DFT results

* Nb$_{2}$W$_{2}$S$_{3}$Se$_{5}$ (space group #156): PBE+D3(BJ) unit-cell parameter a 3.296 Å, unit-cell edge length c 24.91 Å, mass density 7.399 g/cm^3, avg. NN distance r$_{NN}$ 2.500 Å
* Ga3AlN4 (space group Cm), +3% biaxial strain in the (001) plane: PBE unit-cell parameter a 10.90 Å, lattice parameter b 3.287 Å, unit-cell edge length c 10.85 Å, mass density 5.104 g/cm^3, avg. NN distance r$_{NN}$ 1.958 Å, shortest N–X distance (X in the first shell) 1.920 Å
* Ag$_{11}$CuSn$_{4}$ intermetallic (space group #42), (010) biaxial strain, ε = +3%: r2SCAN unit-cell parameter a 9.837 Å, lattice parameter b 11.57 Å, unit-cell edge length c 10.71 Å, mass density 9.394 g/cm^3, avg. NN distance r$_{NN}$ 2.870 Å, shortest Ag–X distance (X in the first shell) 2.832 Å
* MgCdW$_{2}$O$_{6}$ (magnesium cadmium tungsten oxide) (space group #31), (010) biaxial strain, ε = -1.2%: PBEsol unit-cell parameter a 7.117 Å, lattice parameter b 5.503 Å, unit-cell edge length c 5.465 Å, mass density 9.315 g/cm^3, avg. NN distance r$_{NN}$ 2.014 Å, shortest Mg–X distance (X in the first shell) 1.964 Å
* CaMn$_{6}$O$_{8}$ (calcium manganese oxide) (space group #225): PBE+U unit-cell parameter a 9.668 Å
* beta-Sn$_{3}$N$_{4}$, -4.5% [0001] uniaxial strain: PBEsol unit-cell parameter a 8.940 Å, unit-cell edge length c 3.280 Å, mass density 6.028 g/cm^3, avg. NN distance r$_{NN}$ 2.013 Å, shortest N–X distance (X in the first shell) 2.011 Å, longest N bond length in the first coordination shell 2.056 Å; vs measured: unstrained Sn3N4 (γ, spinel, Fd-3m): density 7.42 g/cm³
* K$_{4}$CdP$_{2}$ (potassium cadmium phosphide) (space group #166), -1.6% [11$\bar{2}$0] uniaxial strain: r2SCAN unit-cell parameter a 5.684 Å, unit-cell edge length c 27.15 Å, mass density 2.193 g/cm^3, avg. NN distance r$_{NN}$ 2.907 Å, shortest K–X distance (X in the first shell) 3.239 Å, longest K bond length in the first coordination shell 3.960 Å; vs measured: unstrained K4CdP2 (R-3m): a = 5.681 Å (single crystal, single-crystal X-ray diffraction)
* ordered Zr$_{0.5}$Ti$_{0.5}$ (space group #221), at 10 GPa: PBE unit-cell parameter a 3.317 Å, mass density 6.327 g/cm^3, avg. NN distance r$_{NN}$ 2.873 Å, shortest Ti–X distance (X in the first shell) 2.873 Å, longest Ti bond length in the first coordination shell 2.873 Å, volumetric strain -8.646 %
* ZrSnS3Se (space group P3m1), -0.75% uniaxial strain along [1-100]: PBE+D3(BJ) unit-cell parameter a 3.660 Å, unit-cell edge length c 11.65 Å, mass density 4.709 g/cm^3, avg. NN distance r$_{NN}$ 2.583 Å, shortest S–X distance (X in the first shell) 2.545 Å, longest S bond length in the first coordination shell 2.586 Å
* Ti$_{8}$CN$_{3}$ (space group #21), (001) biaxial strain, ε = +2%: PBEsol unit-cell parameter a 5.959 Å, lattice parameter b 8.972 Å, unit-cell edge length c 5.756 Å, mass density 4.715 g/cm^3, avg. NN distance r$_{NN}$ 2.064 Å, shortest C–X distance (X in the first shell) 2.078 Å
* LuCo$_{2}$B (lutetium cobalt boride) (space group #180): PBE unit-cell parameter a 5.064 Å, unit-cell edge length c 6.874 Å
* Nowotny–Juza LiZnP: PBE unit-cell parameter a 5.749 Å, mass density 3.610 g/cm^3, avg. NN distance r$_{NN}$ 2.490 Å; vs measured: a = 5.779 Å (MgAgAs type)
* Si$_{6}$GeC$_{5}$ (space group #157): PBE unit-cell parameter a 5.597 Å, unit-cell edge length c 5.315 Å, mass density 3.469 g/cm^3, avg. NN distance r$_{NN}$ 1.951 Å, shortest Ge–X distance (X in the first shell) 2.275 Å, longest Ge bond length in the first coordination shell 2.292 Å
* SnPtSe$_{4}$ (tin platinum selenide), nanosheet, in-plane uniaxial ε = +2.4%, ⊥ shortest lattice translation: PBE unit-cell parameter a 3.797 Å, lattice parameter b 6.748 Å, avg. NN distance r$_{NN}$ 2.579 Å, thickness d from the bottommost to the topmost atom 2.976 Å, shortest Pt–X distance (X in the first shell) 2.544 Å, longest Pt bond length in the first coordination shell 2.549 Å
* Ta$_{2}$O$_{5}$ (tantalum oxide) (space group #65), +1.6% [010] uniaxial strain: PBEsol unit-cell parameter a 3.814 Å, lattice parameter b 13.22 Å, unit-cell edge length c 3.868 Å, mass density 7.524 g/cm^3, avg. NN distance r$_{NN}$ 1.941 Å, shortest O–X distance (X in the first shell) 1.916 Å; vs measured: unstrained Ta2O5 (phase not stated): density 7.8 g/cm³
* GeBi$_{2}$Sb$_{2}$I$_{2}$ (space group #166), (0001) biaxial strain, ε = -0.8%: rev-vdW-DF2 unit-cell parameter a 4.339 Å, unit-cell edge length c 42.82 Å, mass density 7.050 g/cm^3, avg. NN distance r$_{NN}$ 3.095 Å, shortest Ge–X distance (X in the first shell) 2.982 Å, longest Ge bond length in the first coordination shell 2.982 Å
* Hf$_{2}$CuAl$_{3}$ intermetallic (space group #8), (001) biaxial strain, ε = -3%: PBEsol unit-cell parameter a 9.416 Å, lattice parameter b 4.161 Å, unit-cell edge length c 6.270 Å, mass density 8.660 g/cm^3, avg. NN distance r$_{NN}$ 2.542 Å, shortest Al–X distance (X in the first shell) 2.376 Å
* Cr4Co2B (space group Fd-3m): PBE unit-cell parameter a 10.64 Å
* NaCoZr$_{2}$F$_{11}$ (sodium cobalt zirconium fluoride) (space group #12), +2% [010] uniaxial strain: PBEsol unit-cell parameter a 9.071 Å, lattice parameter b 6.847 Å, unit-cell edge length c 7.719 Å, mass density 3.653 g/cm^3, avg. NN distance r$_{NN}$ 2.036 Å, shortest F–X distance (X in the first shell) 1.944 Å; vs measured: NaCoZr2F11 (C2/m): a = 9.037, b = 6.7, c = 7.725 Å (diffraction, on the paper's own axes)
* Nb$_{2}$CO (space group #187): PBE unit-cell parameter a 2.987 Å, unit-cell edge length c 5.886 Å, mass density 7.807 g/cm^3, avg. NN distance r$_{NN}$ 2.251 Å
* TiNbCo$_{6}$ intermetallic (space group #123), (001) biaxial strain, ε = +1.5%: r2SCAN unit-cell parameter a 3.628 Å, unit-cell edge length c 7.024 Å, mass density 8.880 g/cm^3, avg. NN distance r$_{NN}$ 2.516 Å, shortest Nb–X distance (X in the first shell) 2.543 Å, longest Nb bond length in the first coordination shell 2.565 Å
* WMo3Se8 (space group Pmm2), +0.75% uniaxial strain along [100]: rev-vdW-DF2 unit-cell parameter a 3.328 Å, lattice parameter b 13.02 Å, unit-cell edge length c 5.712 Å, mass density 7.405 g/cm^3, avg. NN distance r$_{NN}$ 2.539 Å, shortest Mo–X distance (X in the first shell) 2.538 Å
* ordered Sn$_{0.0625}$Ge$_{0.5625}$Si$_{0.375}$ (space group #156), (0001) biaxial strain, ε = -1.2%: PBE unit-cell parameter a 3.976 Å, unit-cell edge length c 26.60 Å, mass density 4.291 g/cm^3, avg. NN distance r$_{NN}$ 2.438 Å, shortest Sn–X distance (X in the first shell) 2.557 Å, longest Sn bond length in the first coordination shell 2.623 Å
* ZrBr$_{3}$ (zirconium bromide) (space group #193), (11$\bar{2}$0) biaxial strain, ε = +1.6%: r2SCAN+D3(BJ) unit-cell parameter a 6.839 Å, unit-cell edge length c 6.303 Å, mass density 4.354 g/cm^3, avg. NN distance r$_{NN}$ 2.700 Å, shortest Zr–X distance (X in the first shell) 2.699 Å, longest Zr bond length in the first coordination shell 2.702 Å; vs measured: unstrained ZrBr3 (hexagonal, P63/mcm): a = 6.75, c = 6.31 Å (X-ray powder diffraction), density 4.52 g/cm³
* ordered Al$_{0.75}$Sc$_{0.25}$N (space group #215): PBE unit-cell parameter a 4.531 Å, mass density 3.248 g/cm^3, avg. NN distance r$_{NN}$ 1.947 Å, shortest N–X distance (X in the first shell) 1.931 Å, longest N bond length in the first coordination shell 2.061 Å
* TlSbPF (space group #160), +1.5% [1$\bar{1}$00] uniaxial strain: rev-vdW-DF2 unit-cell parameter a 3.905 Å, mass density 6.572 g/cm^3, avg. NN distance r$_{NN}$ 2.610 Å, shortest F–X distance (X in the first shell) 2.586 Å, longest F bond length in the first coordination shell 2.593 Å, mean ε$_{trans}$ -0.824 %
* W$_{2}$MoSi$_{6}$ (tungsten molybdenum silicide) (space group #21), -1% [001] uniaxial strain: PBEsol unit-cell parameter a 4.592 Å, lattice parameter b 7.963 Å, unit-cell edge length c 6.531 Å, mass density 8.790 g/cm^3, avg. NN distance r$_{NN}$ 2.540 Å, shortest Si–X distance (X in the first shell) 2.534 Å
* Ni3Fe (space group R-3m): PBEsol unit-cell parameter a 2.461 Å, unit-cell edge length c 24.18 Å, mass density 9.111 g/cm^3, avg. NN distance r$_{NN}$ 2.461 Å, shortest interatomic distance involving Ni 2.461 Å
* TiNbSi$_{2}$ (titanium niobium silicide) (space group #71): PBEsol unit-cell parameter a 3.537 Å, lattice parameter b 4.475 Å, unit-cell edge length c 7.504 Å, mass density 5.507 g/cm^3, avg. NN distance r$_{NN}$ 2.566 Å, shortest Si–X distance (X in the first shell) 2.554 Å
* tetragonal PbTiO3 (space group P4mm): PBEsol unit-cell parameter a 3.870 Å, unit-cell edge length c 4.195 Å, mass density 8.008 g/cm^3, avg. NN distance r$_{NN}$ 1.997 Å; vs measured: a = 3.902, c = 4.143 Å (tetragonal perovskite), density 7.82 g/cm³ (macedonite, tetragonal, natural mineral)
* In$_{4}$Ga$_{2}$As$_{3}$Sb$_{3}$ (space group #5): r2SCAN unit-cell parameter a 18.47 Å, lattice parameter b 6.208 Å, unit-cell edge length c 6.184 Å, mass density 5.567 g/cm^3, avg. NN distance r$_{NN}$ 2.587 Å, conventional unit-cell parameter β 90.44 degrees
* ordered Mo$_{0.5}$W$_{0.5}$O$_{3}$ (space group #99), (001) biaxial strain, ε = +0.75%: r2SCAN unit-cell parameter a 5.336 Å, unit-cell edge length c 3.982 Å, mass density 5.503 g/cm^3, avg. NN distance r$_{NN}$ 1.818 Å, shortest O–X distance (X in the first shell) 1.709 Å, longest O bond length in the first coordination shell 1.910 Å